First-principles data

Compound & Symmetry & Case & Theory & Remark & Result & experimental value \\
\hline
In16O17 & Amm2 & - & DFT (r2SCAN) & - & E_form -1.56 eV per atom & - \\
Ac₃GeSe₂ & Immm, no. 71 & - & DFT (r2SCAN) & - & bulk resistivity at room temperature 28.2 μΩ-cm & - \\
C₁₂H₁₄BN & P1, no. 1 & - & r²SCAN+D4 & - & bulk elastic modulus 9 GPa & - \\
Ba2MoO5 & P4mm & (100) surface & DFT (r2SCAN) & - & surface energy γ 0.55 J m⁻² & - \\
As2Te2Se & R-3m & - & r²SCAN+rVV10 & - & magnetization M 0.00 μB per atom & - \\
Zr₂SiN₄ & Fd3̄m, no. 227 & - & DFT (r2SCAN) & - & volumetric mass density 5.36 g/cm^3; decomposition energy ΔEd (compound minus competing phases) 314 meV atom⁻¹; atomization energy per atom 6.35 eV per atom; DOS at EF 0.16 per eV per atom & - \\
PdSeS & P2₁2₁2₁, no. 19 & - & r²SCAN+rVV10 & - & mean atomic volume 20.6 Å3/atom & - \\
orthorhombic silver niobate & Pbcm, no. 57 & (001) slab & DFT (r2SCAN) & - & surface energy γ 0.88 J m⁻² & - \\
Cu₆Zn₆Al & I4/mmm, no. 139 & - & DFT (r2SCAN) & - & r2SCAN resistivity of a square wire of width 8 nm at room temperature 13.2 μΩ-cm & - \\
Ni₆Fe₃S₈ & R3m, no. 160 & - & DFT (r2SCAN) & - & mean atomic volume 15.4 Å3/atom & - \\
stannite-type silver zinc tin sulfide & - & - & hybrid DFT (HSE06) & - & magnetization M 0.00 μB per atom & - \\
Ba3CaMg5Bi6 & P31m & (10-10) surface & DFT (r2SCAN) & - & surface energy γ 0.54 J m⁻² & - \\
CdGaAsSe & R3m & - & hybrid DFT (HSE06) & - & computed direct gap Eg^dir 1.07 eV & - \\
AlTiBO₅ & Pnnm, no. 58 & spin polarisation off & r²SCAN+U & - & E_form -3.05 eV per atom & - \\
Cu₂HgSiSe₂S₂ & C2, no. 5 & - & DFT (r2SCAN) & - & E_form -0.42 eV per atom & - \\
AuSi₂P₃ & Cmc2₁, no. 36 & - & HSEsol & - & magnetization M 0.00 μB per atom & - \\
Ca₄CrV₃O₁₂ & P1̄, no. 2 & - & DFT (r2SCAN) & - & volumetric mass density 4.36 g/cm^3; decomposition energy ΔEd (compound minus competing phases) 16 meV atom⁻¹; atomization energy per atom 5.97 eV per atom; DOS at EF 0.17 per eV per atom & - \\
Hf₂CN & I4₁/amd, no. 141 & spin-orbit: if heavy & Eliashberg theory (on r²SCAN's linear response, with PBEsol's spin-orbit correction) & - & clean-limit coherence length (r2SCAN, with any SOC correction) 1279 nm; λep⟨(ħω)²⟩ in r²SCAN, including any correction for spin–orbit coupling 945 meV² & - \\
Ba₂TiO₄ (barium orthotitanate) & Fmm2, no. 42 & (100) slab & DFT-PBEsol & - & surface energy γ 0.41 J m⁻² & - \\
Ir₂As & Fm3̄m, no. 225 & (100) slab & DFT (r2SCAN) & - & electron work function 5.07 eV & - \\
SbSe & P2₁/m, no. 11 & temperature: 300 & r²SCAN+rVV10 & - & max. principal κL (300 K, BTE, r2SCAN) 2.85 W/(m·K); average lattice thermal conductivity κL at room temperature without isotope scattering (Boltzmann transport equation, r2SCAN) 1.48 W/(m·K); Γ_4ph/Γ_total of heat-carrying phonons at room temperature (r2SCAN, BTE) 14.4 %; thermal-conductivity-weighted median phonon mean free path at room temperature from r2SCAN BTE calculations 11.5 nm; κph,a (300 K, r2SCAN BTE) 0.73 W/(m·K); b-axis lattice thermal conductivity at room temperature from the Boltzmann transport equation with r2SCAN 2.85 W/(m·K) & - \\
NaLi₇Mg₄Cd₄Bi₈ & I4̄m2, no. 119 & - & hybrid DFT (HSE06) & without spin-orbit coupling & computed band gap Eg 0.28 eV & - \\
CoAl(BO3)2 & P2/c & (100) surface, no spin & DFT (r2SCAN) & - & surface energy γ 1.20 J m⁻² & - \\
LiTiS₂ (lithium titanium disulfide) & P6₃/mmc, no. 194 & - & DFT (r2SCAN) & - & mean atomic volume 16.0 Å3/atom & LiTiS2 (P-3m1): volume 16.03 Å³/atom (diffraction) \\